First-principles data

When a sheet of Ge2SeTe is calculated with HSE06@PBE, the calculated band gap is 0.97 eV.
When HfSe2 [Fm-3m] is calculated with r2SCAN, the volume is 23.2 Å3/atom.
We ran GW (G₀W₀@PBE) on AlScYN3 [P3m1] (+1.5% biaxial strain in the (0001) plane, other dimensions held) and found that its calculated band gap is 1.14 eV.
We ran PET-OMat-S (machine-learned potential) on GaInPAs [P3m1] (-2% uniaxial strain along [0001]) and found that its volume is 24.8 Å3/atom.
Measurements on MnS (α, Fm-3m) find an ordered moment of 5 μB (for Mn, 4.2 K). When MnS [Fm-3m] is calculated with LDA, the near-Fermi-level density of states (DOS, window half-width ≈ 0.2 eV) is 0.782 states/eV per atom, the ⟨vF⟩ is 5.650 10⁵ m/s, the electron spin polarization in an energy window around EF is -28.94 % and the largest single-site spin moment (m_max) is 3.188 Bohr magnetons.
When CoMnK2F6 [P4/mmm] is calculated with r2SCAN (remark: not the ground state), the near-Fermi-level density of states (DOS, window half-width ≈ 0.2 eV) is 0.111 states/eV per atom, the electron spin polarization in an energy window around EF is -27.97 % and the largest single-site spin moment (m_max) is 4.106 Bohr magnetons.
We ran PBE on YPtBi [F-43m] and found that its min. optical phonon freq. at Γ (imag. as negative) is 107.9 cm^-1.
We ran r2SCAN+rVV10 on vacancy-ordered double perovskite cesium hexachloroplumbate(IV) (remark: doubtful: it includes the strain energy of another functional's geometry) and found that its formation energy is -1.68 eV/atom.
When InAl2Ni [P2/m] (-1.2% biaxial strain in the (001) plane) is calculated with PBE, the calculated band gap is 0.00 eV.
We ran rev-vdW-DF2 on Mo3WSeTe7 [P3m1] (+3% uniaxial strain along [11-20]) and found that its mean lateral strain ε_lat is -0.651 %.
We ran WC on Cd3SeTe2 [Imm2] (+1.5% biaxial strain in the (010) plane) and found that its volume is 32.7 Å3/atom.
We ran PBE+D3(BJ) on 2H-WSSe [P6_3mc] (+3% shear strain between [1-100] and [11-20]) and found that its ⟨dNN⟩ is 2.441 angstrom, its min. S–1NN distance is 2.401 angstrom and its distance from S to its farthest first-shell neighbor is 2.423 angstrom.
When Ni2Ti2GeSi [P2_1/m] (-0.5% biaxial strain in the (010) plane) is calculated with LDA, the strain energy per atom is 0.663 meV/atom and the average of the two in-plane principal stresses (tension taken as positive) is -1.560 GPa.
Experiment gives ZnTe (zinc blende, F-43m) at ambient pressure a band gap of 2.25 eV. We ran PBEsol on zincblende zinc telluride (at 1 GPa) and found that its calculated band gap is 1.08 eV.
When AlBNP [P-6m2] is calculated with PBE+D3, the volume is 14.8 Å3/atom.
We ran PBEsol on Hf2Zr2TiO10 [R-3m] and found that its lattice parameter a is 3.551 angstrom, its length of lattice vector c is 42.99 angstrom, its D_calc is 7.930 g/cm^3 and its ⟨dNN⟩ is 2.135 angstrom.
We ran PBE on Ga3AlO6 [R3] (+3% biaxial strain in the (0001) plane, other dimensions held) and found that its electron effective mass m* is 0.22 mₑ.
We ran PBEsol on Zn4GeSiO8 [I-4] (+1.5% uniaxial strain along [001], other dimensions held) and found that its ⟨dNN⟩ is 1.781 angstrom, its min. O–1NN distance is 1.655 angstrom and its distance from O to its farthest first-shell neighbor is 1.964 angstrom.
We ran PET-OMat-S (machine-learned potential) on NiTi2S2Se2 [Cm] (remark: without LO-TO splitting) and found that its top zone-centre optical mode is 348 cm^-1.
We ran HSE06@PBE on Al5GaAs6 [P3m1] and found that its calculated band gap is 1.93 eV.
When GaP0.5As0.5 (alloy, F-43m) is measured, the smallest direct gap is 2.04 eV (polycrystal, 1e+17 carriers per cm³, 300 K, electroreflectance). We ran GW (G₀W₀@PBE) on Ga2PAs [P3m1] (+1.6% biaxial strain in the (0001) plane) and found that its calculated Eg (direct) is 1.126 eV.
We ran PBEsol on Zn4STe3 [Pmm2] and found that its GH is 25.81 GPa, its aggregate Young's modulus Y (VRH) is 67.01 GPa, its isotropic Poisson ratio (VRH) is 0.298, its isotropic aggregate VP is 4.043 km/s and its isotropic aggregate VS is 2.167 km/s.
When Ga4P2AsSb [Cm] is calculated with mBJ, the calculated Eg (direct) is 0.897 eV.
In the lab, unstrained TiO2 (P42/mnm) shows a volume of 10.39 Å³/atom (300 K, diffraction). When TiO2 [Fd-3m] (+0.75% biaxial strain in the (001) plane) is calculated with GFN1-xTB (tight binding), the volume is 21.3 Å3/atom.
When BeMgTe4 [P2_1/c] is calculated with PBE, the calculated band gap is 0.53 eV.
Experiment gives SnSe (Pnma) a smallest direct gap of 1.3 eV. We ran GW (G₀W₀@PBE) on α-SnSe [Pnma] (remark: doubtful) and found that its calculated Eg (direct) is 0.926 eV.
When Al5InN5Sb [P3m1] (+2% biaxial strain in the (0001) plane, other dimensions held) is calculated with PBE+D3(BJ), the near-Fermi-level density of states (DOS, window half-width ≈ 0.4 eV) is 0.137 states/eV per atom.
When AlGa2PAs2 [I-4m2] is calculated with PBEsol, the harmonic average of the effective mass of holes over crystal directions is 0.170 mₑ.
When Sc3C2Cl [P-3m1] is calculated with r2SCAN, the lattice parameter a is 3.401 angstrom, the length of lattice vector c is 9.041 angstrom, the D_calc is 3.563 g/cm^3 and the ⟨dNN⟩ is 2.354 angstrom.
We ran PBE on Sn3Si2 [R3m] (remark: doubtful) and found that its near-Fermi-level density of states (DOS, window half-width ≈ 0.2 eV) is 0.126 states/eV per atom.
We ran PBEsol on CoPt2Fe [P4/mmm] and found that its magnetic moment per atom is 1.37 Bohr magnetons per atom.
When GaBP2 [P-4m2] (on the lattice of AlBP2) is calculated with RPBE+D3 (remark: without LO-TO splitting), the top zone-centre optical mode is 669 cm^-1.